{"compound": "Ba2BiI", "space_group": "R-3m", "method": "HSE06", "volume [Å³/atom]": 47.6}
{"compound": "LiCuGe", "space_group": "Pnma", "system": "spin-restricted", "method": "r²SCAN", "volume [Å³/atom]": 14.9}
{"compound": "KYCu2O4", "space_group": "P4/mmm", "method": "r²SCAN", "volume [Å³/atom]": 13.0}
{"compound": "KPd2P2", "space_group": "P4/mmm", "system": "spin-restricted", "method": "r2SCAN+rVV10", "volume [Å³/atom]": 17.5}
{"compound": "β-vanadium(V) oxide", "space_group": "P2_1/m", "method": "r2SCAN+U", "volume [Å³/atom]": 11.6, "expt.": "V2O5 (Pmmn): volume 12.91 Å³/atom (diffraction)"}
{"compound": "lithium beryllium silicate", "space_group": "Pc", "method": "PBE", "volume [Å³/atom]": 9.1, "expt.": "volume 8.88 Å³/atom (diffraction)"}
{"compound": "Li6CaHfO6", "space_group": "R3", "method": "r²SCAN", "volume [Å³/atom]": 10.2}
{"compound": "KBaBiCl6", "space_group": "Pc", "method": "r2SCAN+rVV10", "volume [Å³/atom]": 32.1}